DFT results

Crystal, Symmetry, System, Functional, Remark, Result, experiment
Hf3W3C4Si2, P3m1, "Nb-on-Hf substitution (site 2 of 3), 16.7% Nb", hybrid DFT (HSE06), -, density of states within about 0.4 eV of the Fermi level 0.334 states/eV per atom, -
(110)-oriented Hf3Cu surface, P4/mmm, 11.0 Å film, rVV10, -, work function 4.2 eV, -
(10-10)-oriented Ca2Mg3Ag surface, P6_3/mmc, 5.3 Å film, DFT (r2SCAN), doubtful, density of states within about 0.2 eV of the Fermi level 0.642 states/eV per atom, -
ZrTi2Re8Al, P3m1, -, DFT (PBEsol), -, formation energy -0.2 eV/atom, -
RbKAg2Te2, P-3m1, -, DFT (r2SCAN), -, lattice constant a 4.808 Å; lattice constant c 9.932 Å, -
(001)-oriented Au3Cu2 surface, C2/m, 13.4 Å film, vdW-DF-cx, doubtful: it includes the strain energy of another functional's geometry, surface energy 1.5 J/m2, Cu0.4Au0.6 (alloy): mean surface energy = 0.91 J/m² (1123 K)
La3Au2Ag3, P-62m, -, PET-MAD-S 1.6 (machine-learned potential), -, shear modulus (Hill average) 20.50 GPa; Young's modulus (Hill average) 55.24 GPa; elastic constant C11 84.27 GPa; elastic constant C12 41.85 GPa; elastic constant C13 51.92 GPa; elastic constant C33 84.71 GPa, -
Zr2Ta2WC5, Cm, -, DFT (r2SCAN), -, lattice constant a 5.548 Å; lattice constant b 3.204 Å; lattice constant c 13.21 Å, -
Ge11C, C2, -, PET-MAD-S 1.6 (machine-learned potential), -, bulk modulus 63 GPa, -
Nb2W, I4/mmm, -, SG4, -, density of states within about 0.2 eV of the Fermi level 0.946 states/eV per atom; mean Fermi velocity 5.461 10⁵ m/s, -
(10-10)-oriented Nb2Co3Sn surface, P6_3/mmc, 8.6 Å film, DFT-LDA, -, density of states within about 0.2 eV of the Fermi level 1.308 states/eV per atom, -
ZnTe, R-3m, -, r²SCAN+D3(BJ), -, hole mass (harmonic mean over directions) 0.366 m_e, "ZnTe (zinc blende, F-43m): hole mass = 0.6 m_e (single value)"
LaH2I, R-3m, -, HSEsol, -, electron effective mass 1.45 m_e, -
(100)-oriented LaRhAsO surface, P4/nmm, 6.1 Å film, mBEEF, -, work function 3.7 eV, -
Zr3TiCo2Ni2Ge4, Pm, -, PET-OMat-S (machine-learned potential), -, transverse speed of sound in a polycrystal 3.134 km/s; elastic Debye temperature 419.2 K, -
Ge3SiC4, P-6m2, "neutral Ge interstitial, 32-atom cell", r²SCAN+D3(BJ), -, largest shift of a host atom 1.104 Å, -
(11-20)-oriented InVSe2 surface, P-6m2, 4.9 Å film, DFT (r2SCAN), -, mean distance to the nearest neighbour 2.538 Å; distance between the film's outermost nuclei 3.882 Å; shortest distance between two atoms 2.326 Å, -
Pd2Te3, P-3m1, -, HISS, -, density of states within about 0.4 eV of the Fermi level 0.415 states/eV per atom, -
Rb2VCl3F, Immm, -, MACE-MPA-0 (machine-learned potential), not the ground state, volume 27 Å³/atom, -
3R beta-CuCNS, R3m, "vanadium-on-Cu substitution, 25% V", TPSS, doubtful, theoretical widest gap near the Fermi level 0.524 eV, "undoped CuCNS (beta, hexagonal (rhombohedral), R3m): band gap = 3.6 eV (powder, UV-visible absorption)"
Zr2Mo3Si4, P2_1/c, -, MGGAC, -, density of states within about 0.4 eV of the Fermi level 0.541 states/eV per atom, -
Ta2Cr, I4/mmm, "Ti-on-Cr substitution, 1 in 9", r²SCAN+rVV10, -, density of states within about 0.4 eV of the Fermi level 1.067 states/eV per atom, -
zincblende InAs, -, -, SCAN, -, theoretical gap between filled and empty levels 0.000 eV, -
(010)-oriented Ga6P5Sb surface, Cm, 11.7 Å film, DFT (r2SCAN), -, ionization potential 5.0 eV, -
NiGaO3, -, "slab model of the (001) surface, about 9 Å thick ({0001} on the underlying hexagonal axes), with Al for the outermost Ga", hybrid DFT (HSE06), -, ionization potential 7.5 eV, -
In7PAs4Sb2, P1, "neutral P-on-As antisite defect (site 4 of 4), 28-atom cell, from the pure elements", r²SCAN+D4+SOC, doubtful: it includes the strain energy of another functional's geometry, formation energy 0.1 eV, -
Ta5Nb2MoC8, C2/m, "W-on-Nb substitution, 1 in 4", GAM, doubtful: it includes the strain energy of another functional's geometry, substitution energy 1.6 eV, -
(100)-oriented YAgSi surface, Pnma, 14.1 Å film, WC, -, density of states within about 0.2 eV of the Fermi level 0.352 states/eV per atom, -
Sc4Si3, I-43d, "C-on-Si substitution, 1 in 12", SevenNet-l3i5 (machine-learned potential), -, substitution energy 1.4 eV, -
Cr8Co, I4/mmm, "neutral N interstitial, 27-atom cell", DFT (PBEsol), -, density of states within about 0.4 eV of the Fermi level 1.025 states/eV per atom; spin polarisation near the Fermi level 0.64 %; net spin moment of the cell 3.697 μB; largest spin moment on one atom 1.150 μB, -
Rb4GeO4, P-1, -, HSE06@PBE, -, theoretical band gap 4.2 eV, -
tetragonal LaVO4, -, "Cu-on-vanadium substitution, 1 in 6", r²SCAN+D3(BJ), -, substitution energy 11.6 eV, -